Computed values

Sr2TiMnO6 in Fm-3m / LDA (remark: not the ground state) / net moment: 0.3 μB per atom
AgCo$_2$Cu in P$\bar{6}$m2 / LDA / net moment: 0.7 μB per atom
Fe$_2$Hf in Fd$\bar{3}$m / revPBE / net moment: 1.1 μB per atom [experiment: net moment 1.12 μB/atom (at 4.2 K)]
Cu2Mn3NbO8 in P63mc / r2SCAN / net moment: 0.9 μB per atom
CrSe$_2$ in P$\bar{3}$m1, +1.5% (0001) biaxial strain, out-of-plane dimension fixed / LDA / net moment: 0.7 μB per atom
AsCoPZr$_2$ in P6$_3$/mmc / PBE / net moment: 0.1 μB per atom
Co$_8$Cu$_2$TaTi in R3m, -3% [0001] uniaxial strain / PBEsol (remark: doubtful) / net moment: 0.5 μB per atom
Fe$_2$Pd in Fmmm, in the unit cell of MnFe$_2$ / PBE / net moment: 1.7 μB per atom
Br$_2$Cr in P$\bar{1}$ / rev-vdW-DF2 / net moment: 0.0 μB per atom
diaboleite (Cl$_2$CuH$_4$O$_4$Pb$_2$), biaxial ε$_∥$ = -1%, (001) plane / PBEsol (remark: doubtful) / net moment: 0.1 μB per atom
CdMnTe2 in Pmmm / PBE / net moment: 0.0 μB per atom
Co$_4$CuPdPt$_2$ in P2/m / WC / net moment: 1.0 μB per atom
FePd in Pm$\bar{3}$m, in the unit cell of CoFe / PBE / net moment: 1.6 μB per atom [experiment: unstrained Fe0.5Pd0.5 (alloy, Fm-3m): saturation moment per atom 1.604 μB]
Co$_5$Pd in R32 / SCAN / net moment: 1.6 μB per atom
CrFe$_2$ in Fmmm, biaxial ε$_∥$ = +1%, (001) plane / r2SCAN / net moment: 0.0 μB per atom
HfN$_2$V in P4/mmm, antiferromagnetic order between adjacent (001) planes / PBEsol / net moment: 0.0 μB per atom
CeS$_6$Sr$_2$W in P4/mmm, at 8 gigapascals / rSCAN (remark: doubtful) / net moment: 0.0 μB per atom
Co$_4$Cu$_3$FeMn$_4$Ni$_4$ in I4mm, at 10 gigapascals / PBE / net moment: 1.3 μB per atom
HfVSe4 in P2/m, -1.5% biaxial strain in the (100) plane / PBE+D3(BJ) / net moment: 0.2 μB per atom
NiPSe$_3$ in R3 / rev-vdW-DF2 / net moment: 0.0 μB per atom
FeO$_6$Sb$_2$Ti in Pmm2 / r2SCAN (remark: not the ground state) / net moment: 0.4 μB per atom
Co$_2$FeMoP$_2$ in P$\bar{6}$2m / PBE / net moment: 0.4 μB per atom
Fe2Ga in Cmmm, at 12 GPa / MS2 / net moment: 0.0 μB per atom
CoNiRu in P2$_1$/m, biaxial ε$_∥$ = +1.5%, (100) plane / PBE / net moment: 0.5 μB per atom